{"formula": "α-gallium sesquioxide", "case": "pressurized to 6 GPa", "xc": "revPBE", "cell volume per atom [Å³/atom]": 10.1, "experimental value": "Ga2O3 (C2/m) at ambient pressure: volume 10.44 Å³/atom (273 K, diffraction)"}
{"formula": "AuMgPt4", "sg": "P-6", "xc": "PW91", "density of states within about 0.2 eV of the Fermi energy [states/eV per atom]": 0.636}